Crystal; Space group; Case; Functional; Result; experiment
silicon diiodide; P-1, No. 2; -; r²SCAN+D4; cell volume per atom 40.4 Å³ per atom; -
AlCuSrS3; Cmcm, No. 63; -; hybrid DFT (HSE06); theoretical band gap 1.98 eV; -
NaCl-type cesium chloride; -; -; DFT (PBE); theoretical direct band gap 4.85 eV; CsCl (Pm-3m): band gap 8.1 eV
Fe2AlB2; P4/mbm; transition: Curie; PBE linear response, Monte Carlo; Curie temperature from linear response 482 K; Fe2AlB2 (Cmmm): Curie temperature 280 K (from an Arrott plot, on a polycrystal)